Computed values

BiCuRh2 [Fm-3m, No. 225] | r2SCAN | volume per atom 16 Å³ per atom
RbFeCl3·2H2O [Pcca, No. 54] | r2SCAN+U | volume per atom 16 Å³ per atom; vs measured: volume 15.50 Å³/atom (diffraction)
EuNaS2 [R-3m, No. 166] | r2SCAN | reflection dip wavelength λ_dip 560 nm | minimum reflectance of the dip 9 %
PtIrRh [I4mm, No. 107] | r2SCAN | Im ε_inter at ħω = 3 eV 16 | Im ε_inter at ħω = 5 eV 4.3
Li10N3I [P-6m2] | r2SCAN | average net Bader charge per Li atom 0.86 e | average net Bader charge per N atom -2.51 e | average net Bader charge per I atom -1.04 e
Sr5Cu2Zn5 [C2/m] | r2SCAN | Im ε_inter at ħω = 3 eV 5.2 | Im ε_inter at ħω = 5 eV 2.7
Sn4PtNiCa2 [Amm2, No. 38] | r2SCAN | Im ε_inter at ħω = 3 eV 14 | Im ε_inter at ħω = 5 eV 7.4
CaBa2F8 [Cm, No. 8] | r2SCAN | single-crystal elastic constant C11 95.7 GPa | single-crystal elastic constant C12 41.1 GPa | single-crystal elastic constant C13 35.1 GPa | single-crystal elastic constant C22 87.1 GPa | single-crystal elastic constant C23 31.7 GPa | single-crystal elastic constant C33 109 GPa
Cu3Tb3Sb4 [I-43d, No. 220] | GW (G0W0 from r2SCAN) | quasiparticle residue at the top of the valence band 0.77 | Z factor at the conduction band edge 0.77
CrMoNb2 [Imma, No. 74] | r2SCAN | Im ε_inter at ħω = 3 eV 23 | Im ε_inter at ħω = 5 eV 17
Mn3Co [P4/mmm] | r2SCAN | plasma energy 4.43 eV | vF,rms 5.10 ×10⁵ m/s | product of electrical resistivity ρ and carrier mean free path λ 13.1 ×10⁻¹⁶ Ω m² | lowest free-carrier plasma energy 3.87 eV | ωp,max 4.69 eV | figure of merit ρλ along the optimal transport axis 11.9 ×10⁻¹⁶ Ω m²
YZnSi [P-6m2] | r2SCAN | single-crystal elastic constant C11 216 GPa | single-crystal elastic constant C12 60.5 GPa | single-crystal elastic constant C13 37.3 GPa | single-crystal elastic constant C33 148 GPa | single-crystal elastic constant C44 67.9 GPa
InBiS2 [P2, No. 3] | r2SCAN+rVV10 | resistivity–mean free path product along the worst axis 909 ×10⁻¹⁶ Ω m²
Zn2Cu4La [I4/mmm, No. 139] | r2SCAN | electric field gradient Vzz at La -8.13 ×10²¹ V/m² | η of the EFG at La 0.00 | unsigned quadrupole coupling constant (QCC) of La 40.5 MHz | highest La NQR frequency 8.68 MHz | electric field gradient Vzz at Cu 2.77 ×10²¹ V/m² | η of the EFG at Cu 0.54
CsAuBr2Cl6 [P1] | r2SCAN+rVV10 | average net Bader charge per Cs atom 0.89 e | average net Bader charge per Au atom 0.83 e | average net Bader charge per Br atom 0.15 e | average net Bader charge per Cl atom -0.34 e
CuGa2Cl8 [P21/c] | r2SCAN+U+rVV10 | mean atomic spin moment of copper including its induced spin density 1 μ_B
BiLa3 [Pm-3m, No. 221] | r2SCAN+rVV10 | incompressibility 47 GPa
orthorhombic USrO4 | r2SCAN shifted to the HSE06 gap | n∞ 2.01 | ion-clamped dielectric constant 4.04 | refractive index at a wavelength of 589 nm 2.06 | long-wavelength birefringence 0.054 | birefringence at 589 nm 0.043 | Abbe no. 29
C6H7K2NO9S [P-1, No. 2] | r2SCAN+rVV10 | average Bader volume of K 19.2 Å^3 | average Bader volume of C 9.7 Å^3 | average Bader volume of O 17.1 Å^3 | average Bader volume of N 7.2 Å^3 | average Bader volume of H 4.0 Å^3 | average Bader volume of S 3.8 Å^3
Sc2Se3 [P-1, No. 2] | r2SCAN | electron effective mass m* 0.99 m₀
Sn3In5Ba2 [Ibam, No. 72] | r2SCAN | shortest In–Sn distance 2.85 Å | In–In nearest-neighbor distance 2.96 Å | shortest Ba–In distance 3.85 Å
GdNi12B6 [R-3m] | r2SCAN | unsigned quadrupole coupling constant (QCC) of B 0.581 MHz | highest B NQR frequency 0.300 MHz
AuAgCs4P2 [C2/m, No. 12] | r2SCAN + spin-orbit coupling | bandgap (r2SCAN, SOC included) 0.98 eV
Cu2GeTeSe2 [Imm2, No. 44] | HSE06 + spin-orbit coupling | mh* in the heaviest direction 1.6 m₀ | DOS effective mass m*_DOS (holes) 0.40 m₀ | hole effective density of states (Nv) at 300 K 6.2e+18 per cm³